Simulation summary

With r2SCAN, we obtain for zinc blende Ga0.75Sc0.25N doped with 4.17% Y on the cation sites (fully relaxed Ga34Sc12Y2N48 supercell, one special quasi-random structure) (remark: not checked against measurements) a cell length a of 4.625 angstrom.

Calculations on wurtzite ZnO alloyed with Li and Ga at 8.33% and 8.33% of the cation sites, respectively (fully relaxed Zn40Li4Ga4O48 supercell, one special quasi-random structure) with r2SCAN (remark: not checked against measurements) yield a cell length a of 3.228 angstrom and a cell parameter c of 5.177 angstrom.

Calculations on wurtzite AlN doped with 41.7% Er on the cation sites (fully relaxed Al28Er20N48 supercell, one special quasi-random structure) with LDA (remark: not checked against measurements) yield a cell length a of 3.372 angstrom and a cell parameter c of 5.124 angstrom.

Calculations on polar orthorhombic (Pca21) HfO2 with Mg on 3.12% of the cation sites and compensating vacancies on 1.56% of the O sites (stress-free, one quasi-random Hf31MgO63 cell) with HSE06 (remark: not checked against measurements) yield a cell length a of 5.238 angstrom, a b-axis lattice constant of 5.032 angstrom and a cell parameter c of 5.072 angstrom.

Calculations on Re2 Sc1 in P63/mmc, No. 194 with r2SCAN yield a cell length a of 5.265 angstrom and a cell parameter along the c axis of 8.566 angstrom. Measurements on Re2 Sc1 (P63/mmc) find a = 5.271, c = 8.592 Å (diffraction).

Calculations on Re3B in Cmcm with r2SCAN (remark: the lattice has imaginary phonons at 295 K in one or more functionals) yield a cell length a of 2.8972 angstrom, a cell length b of 9.3407 angstrom and a cell parameter along the c axis of 7.280 angstrom. When Re3B (Cmcm) is measured, a = 2.89, b = 9.313, c = 7.258 Å (diffraction, on the paper's own axes).

With r²SCAN+rVV10, we obtain for wurtzite GaN with Ca on 16.7% of the cation sites and Ta on 8.33% of the cation sites (stress-free, one quasi-random Ga36Ca8Ta4N48 cell) (remark: not checked against measurements) a cell length a of 3.301 angstrom and a cell parameter c of 5.279 angstrom.

Calculations on wurtzite GaN alloyed with Zn and Sn at 16.7% and 16.7% of the cation sites, respectively (fully relaxed Ga32Zn8Sn8N48 supercell, one special quasi-random structure) with r2SCAN (remark: not checked against measurements) yield a cell length a of 3.251 angstrom and a cell parameter c of 5.282 angstrom.

With r2SCAN, we obtain for polar o-ZrO2 with 12.5% of the cations replaced by Ti ((111) epitaxial film, +2% biaxial strain, alloy modeled by one Zr28Ti4O64 SQS) (remark: not checked against measurements; the polar phase is strongly distorted) a cell length a of 5.365 angstrom, a b-axis lattice constant of 5.063 angstrom and a cell parameter c of 5.095 angstrom.

Calculations on SrMg2Pd in Cmcm (axes a < c < b) with r2SCAN yield a cell length a of 4.378 angstrom, a cell length b of 11.302 angstrom and a cell parameter along the c axis of 8.198 angstrom. As measured, it has a = 4.364 Å (single crystal, single-crystal X-ray diffraction, on the paper's own axes).

With LDA, we obtain for rock-salt MgO with 2 Be for Mg in 16 formula units (one quasi-random cell, (111) film clamped to the lattice of TiN, space group P1, pseudocubic axes a ≤ b ≤ c) (remark: not checked against measurements) an a-axis length of 4.154 angstrom, a b-axis length of 4.155 angstrom, a unit-cell edge length c of 4.167 angstrom, a V/Z of 17.98 Å^3 and a max(abs(α − 90°), abs(β − 90°), abs(γ − 90°)) of 1.0 °.

With LDA, we obtain for NaCl-type GaN with B substituting 2.08% of the cations (fully relaxed Ga47BN48 supercell, one special quasi-random structure) (remark: not checked against measurements) a cell length a of 4.187 angstrom.